Simulation summary

In the lab, LaC2 (I4/mmm) shows a volume of 16.95 Å³/atom (diffraction). When tetragonal LaC2 (I4/mmm) is calculated with AM05, the mean atomic volume is 16.5 Å^3/atom. When tetragonal BaO2 (I4/mmm) is calculated with r2SCAN, the high-frequency dielectric constant is 3.35. Experiment gives KH (Fm-3m) a formation enthalpy of -57.7 kJ/mol (fcc). When KH (Fm-3m) is calculated with BLYP, the formation energy from the elements is -0.27 eV atom⁻¹. We ran MS2 on scheelite-type HfGeO4 and found that its elastic tensor component C33 is 352 GPa, its elastic tensor component C44 is 81.8 GPa and its elastic tensor component C66 is 105 GPa. When pyrite-type PtAs2 is calculated with r2SCAN, the effective isotropic shear modulus μ is 99.3 GPa, the polycrystalline elastic modulus E is 245 GPa, the Poisson's ratio of a randomly oriented polycrystal is 0.233, the elastic tensor component C11 is 332 GPa, the elastic tensor component C12 is 62.7 GPa and the elastic tensor component C13 is 62.7 GPa. When chalcopyrite CdSnAs2 (I-42d) is calculated with OFR2, the elastic tensor component C33 is 78.3 GPa, the elastic tensor component C44 is 33.9 GPa and the elastic tensor component C66 is 33.4 GPa. We ran evGW0 on rock-salt BaTe (Fm-3m) (on the r2SCAN+rVV10 structure) and found that its theoretical direct gap Eg^dir is 3.62 eV. We ran r2SCAN0 on antifluorite Rb2S (Fm-3m) and found that its theoretical E_gap is 3.77 eV. When antifluorite K2Se (lattice parameters and atomic positions from r2SCAN+rVV10) is calculated with QSGW with the vertex, the theoretical E_gap is 4.39 eV. Measurements on InSb2Se4Br (C2/m) find a band gap of 1.35 eV (UV-vis diffuse reflectance). We ran B3LYP on monoclinic InSb2Se4Br (C2/m) (remark: it relaxed far from the starting structure) and found that its theoretical direct gap Eg^dir is 2.14 eV. In experiments on CoTiO3 (R-3), the highest zone-centre phonon is 693 cm⁻¹ (ilmenite, single crystal, 300 K, polarized Raman scattering). When rhombohedral CoTiO3 (R-3) is calculated with revPBE+D3 (remark: D3 may have made this false; without LO-TO splitting), the highest phonon wavenumber at q = 0 (without LO–TO splitting) is 648 1/cm. Experimentally, AgInTe2 (I-42d) has a = 6.42, c = 12.59 Å (chalcopyrite, 298 K). We ran vdW-DF3-opt2 on chalcopyrite AgInTe2 and found that its lattice parameter a is 6.494 Å and its lattice parameter c is 12.870 Å.